Computed values

formula  space group  system  functional  remark  result  lab value
C15 ZrCr2  Fd-3m  -  optB88-vdW  -  elastic constant C33 243 GPa; elastic constant C44 51.4 GPa; elastic constant C66 51.4 GPa  -
brownmillerite Ca2Fe2O5  -  -  optB86b-vdW  -  spin moment of Fe 3.44 μB  ordered moment = 4.5 μB (for Fe, 4.2 K)
KY(TeO3)2  Pnma  -  MS2  -  volume 17.5 Å³ per atom  volume = 17.39 Å³/atom (298 K, diffraction)
CsCl-type LaAg  Pm-3m  -  AM05  -  bulk modulus 55 GPa  bulk modulus = 48.9 GPa (270 K, from measured elastic constants)
trippkeite CuAs2O4  -  -  r²SCAN  -  volume 14.9 Å³ per atom  volume = 14.69 Å³/atom (diffraction)
Pd2TiIn  Fm-3m  structure relaxed at the r²SCAN level  RPA  -  cohesive energy 4.20 eV per atom  -
fluorite CdF2  Fm-3m  -  HSE  -  bulk modulus 104 GPa  bulk modulus = 105.4 GPa (fluorite, 295 K, adiabatic, ultrasonic pulse)
NiB  Cmcm  -  GGA-PBE  -  volume 8.1 Å³ per atom  volume = 8.02 Å³/atom (diffraction)
alpha-Li2IrO3  -  -  PBE+D3  -  spin moment of Ir 0.46 μB  ordered moment = 0.4 μB (for Ir, 5.9 K, neutron powder diffraction)
Mn3Ta2O8  I41/a  -  r²SCAN+D4  -  spin moment of Mn 4.21 μB  -
EuB6  Pm-3m  -  vdW-DF2  -  bulk modulus 147 GPa  bulk modulus = 167 GPa (200 K, from elastic constants)
GaBr3  P21/c  -  B3LYP  it relaxed far from the starting structure  formation energy -0.98 eV per atom  GaBr3 (phase not stated): formation enthalpy = -92.4 kcal/mol (298 K)
Sr2(VO)3(SeO3)5  Pnma  -  B3LYP  -  lattice constant a 17.388 Å; lattice constant b 10.784 Å; lattice constant c 9.191 Å  a = 16.921, b = 10.644, c = 9.059 Å (293 K, diffraction, on the paper's own axes)
orthorhombic perovskite SmScO3  -  -  revPBE  -  formation energy -3.32 eV per atom  -
iridarsenite (IrAs2)  P21/c  -  B3LYP  -  volume 18.3 Å³ per atom  volume = 17.34 Å³/atom (diffraction)
CuSO4·5H2O  P-1  -  optB86b-vdW  -  lattice constant a 5.983 Å; lattice constant b 6.015 Å; lattice constant c 10.703 Å; cell angle α 77.69 degrees; cell angle β 82.37 degrees; cell angle γ 73.13 degrees  a = 5.968, b = 6.096, c = 10.637 Å (single crystal, 100 K, single-crystal X-ray diffraction, on the paper's own axes)
Mg3Al2Si3O12  Ia-3d  -  revPBE+D3  -  bulk modulus 166 GPa  bulk modulus = 179 GPa (garnet, 300 K, natural sample, K' fixed at 4, high-pressure compression)
Ruddlesden-Popper Sr2TiO4  I4/mmm  structure relaxed at the r²SCAN level  LC-ωPBE  -  calculated band gap 8.85 eV  band gap = 3.52 eV (powder, 295 K, diffuse reflectance)
schreibersite (Fe3P)  -  -  LAK  -  net magnetic moment 2.12 μB per atom  saturation moment per atom = 1.35 μB
B2 ZrIr  -  -  rev-vdW-DF2  -  net magnetic moment 0.00 μB per atom  -
Y2Mo4O15  P21/c  structure relaxed at the r²SCAN level  G0W0@PBE  -  calculated band gap 5.64 eV  optical gap = 3.5 eV (roughly, from a Tauc plot for an indirect gap, at an unstated temperature, by diffuse reflectance, on a powder)
monoclinic ZrO2  P21/c  -  PBE0  -  formation energy -3.62 eV per atom  formation enthalpy = -1101 kJ/mol (monoclinic)
La3Te4  I-43d  -  vdW-DF-cx  -  volume 31.2 Å³ per atom  volume = 31.88 Å³/atom (diffraction)
Ag5SbS4  Cmc21  -  PBE+D3  -  lattice constant a 7.761 Å; lattice constant b 12.302 Å; lattice constant c 8.388 Å  a = 7.833, b = 12.458, c = 8.527 Å (single crystal, 293 K, single-crystal X-ray diffraction, on the paper's own axes)